Simulation summary

1. cubic Ti₃WC₄ (Pm3̄m, #221): r2SCAN weighted surface energy γ̄ (Wulff shape) 1.61 J/m^2, dominant facet family's share of the equilibrium crystal shape (ECS) area 100 %, particle flatness (Wulff model) 1, elongation of the equilibrium morphology 1, formation energy ΔEf for a 5 nm crystallite -0.631 eV/atom
2. PaB2C (R-3m), dilute Cu solute: r2SCAN enthalpy of solution of Cu 1.97 eV, solution energy of Cu referenced to its chemical potential at saturation 1.97 eV, misfit volume of Cu -4.4 Å^3, enthalpy of solution at saturation relative to that from the pure element 0.00 eV
3. BaSc2Se4 (Pnma), (111) surface: r2SCAN surface energy 0.65 J/m^2
4. Rb2GdScO4 (P2/c): r2SCAN site magnetic moment (max.) 6.85 μB, magnetic polarization J 0.00 T, min(E_non-FM) − EFM -2 meV per magnetic atom
5. tetragonal Mg₅Rh₂Pt₄Tl (P4/mmm, #123): PBEsol density ρ 11.70 g cm⁻³, energy above the lowest-energy combination of other phases 39 meV/atom, density of states at the Fermi level 0.26 per eV per atom
6. hexagonal Hf₃B₄N (P6₃/mmc, #194), (101̄3) surface plane: r2SCAN surface energy 2.99 J/m^2
7. monoclinic PbIn₁₆Se₇S₁₆ (C2, #5): HSE06 ΔHf -0.61 eV/atom
8. tetragonal Ca₃Al₂Hf₂SiO₁₂ (I4₁22, #98), site: Ca2: PBEsol ΔSCF, scaled to measurement est. first 4f-to-5d transition energy of Ce(III) in absorption 2.99 eV